FeB-type TiSi in Pnma was studied in HSE06, where its energy of formation equals -0.81 eV per atom. As measured, it has a formation enthalpy of -39.2 kcal/mol (orthorhombic). Within AM05, Reuss's bound, as under hydrostatic pressure, bismuthinite (bismuth trisulfide) is found to have a bulk modulus of 23 GPa. In experiments on it, the bulk modulus is 36.6 GPa. Within BLYP, LiCuVO4 in Imma (remark: it relaxed far from the starting structure; of the electrons alone, at long wavelengths) is found to have a refractive index of 2.35 and a birefringence of 0.584. cubic calcium difluoride was studied in HSE06+D3, where its isotropic shear modulus equals 44.4 GPa, its isotropic Young's modulus equals 114 GPa, its isotropic Poisson's ratio equals 0.287, its elastic constant C11 equals 173 GPa, its elastic constant C12 equals 47.4 GPa and its elastic constant C13 equals 47.4 GPa. Experiment gives it a shear modulus of 42.7 GPa (298 K, ultrasonic pulse superposition), a Young's modulus of 103 GPa, a Poisson's ratio of 0.283 (fluorite, 298 K, Hill average of single-crystal constants, pulse ultrasonic), a C11 of 164.2 GPa (298 K, adiabatic) and a C12 of 44.8 GPa (single crystal). cubic boron monoarsenide in F-43m, No. 216 was studied in B3LYP, where its bulk modulus equals 132 GPa. Experiment gives it a bulk modulus of 148 GPa (zinc blende). Within r2SCAN, AlN (aluminium nitride) in F-43m, No. 216 is found to have a cohesive energy of 5.80 eV per atom. Experiment gives AlN (P63mc) a cohesive energy of 267.8 kcal/mol. BN (boron nitride) in F-43m, No. 216 was studied in B3LYP, where its static permittivity equals 6.7. In experiments on it, the static permittivity is 7.1 (300 K, infrared reflectivity). L12 Mn3Ir in Pm-3m was studied in optB86b-vdW, where its energy of formation equals -0.20 eV per atom. Within revTPSS, zinc-blende InAs in F-43m is found to have an elastic constant C33 of 74.6 GPa, an elastic constant C44 of 33.8 GPa and an elastic constant C66 of 33.8 GPa. When InAs (F-43m) is measured, the C44 is 39.6 GPa (cubic ZnS structure). perovskite potassium trifluorocuprate(II) in I4/mcm, No. 140 was studied in B3LYP (remark: the highest polar mode's), where its TO phonon at Γ equals 482 cm⁻¹. Within PBEsol, KY(TeO3)2 in Pnma, No. 62 is found to have a volume of 17.2 Å³ per atom. As measured, it has a volume of 17.39 Å³/atom (298 K, diffraction). ReSi (rhenium monosilicide) in P2_13, No. 198 was studied in PBE, where its lattice constant a equals 4.797 Å. Measurements on it find a = 4.775 Å (FeSi type). Within AM05, Ag2Nb(S2)(P2S6) in Pnma is found to have a theoretical band gap of 1.54 eV. Within r2SCANh, β-manganese monosulfide in F-43m, No. 216 (remark: in its own antiferromagnetic order) is found to have a net moment of 0.00 μB per atom. CsBi3Se5 in Pnma, No. 62 was studied in vdW-DF2, where its energy of formation equals -0.60 eV per atom. Within PBE0, monazite lanthanum(III) phosphate is found to have a lattice constant a of 6.498 Å, a lattice constant b of 7.100 Å, a lattice constant c of 8.274 Å and a cell angle β of 126.06 degrees. Experimentally, LaPO4 (P21/c) has a = 6.839, b = 7.075, c = 6.508 Å (monazite, P21/n setting, powder XRD, on the paper's own axes).